First-principles data

Pb2SeTe (P4/nmm), (001) face, 12.6 Å slab | HSE06 | calculated band gap: 1.09 eV; vs experiment: bulk PbSe0.5Te0.5 (alloy, Fm-3m): band gap = 0.3 eV (300 K, optical gap)
Zr3C, (11-20)-oriented slab, about 8 Å thick, with hafnium in place of the outermost zirconium | PBEsol | calculated band gap: 0.00 eV
MnNi5, (10-10)-oriented slab, approximately 7 Å in thickness, {11-20}-oriented in the parent hexagonal frame, cobalt in place of the outermost nickel | HSE06 | calculated band gap: 0.00 eV
Ru2PtCuAl2 (P4/mmm), (110) face, 8.5 Å slab | vdW-DF-cx | calculated band gap: 0.00 eV
BaCu2Al (P63/mmc), (10-10) face, 3.7 Å slab | HSE06 | calculated band gap: 0.00 eV
Ti2V2C3N (R-3m), (11-20) face, 4.4 Å slab | r2SCAN | calculated band gap: 0.00 eV
W6SeS3 (Amm2) | HSE06 | calculated band gap: 0.00 eV
AgBrCl (P21/m) | HSE12s+SOC | calculated band gap: 0.00 eV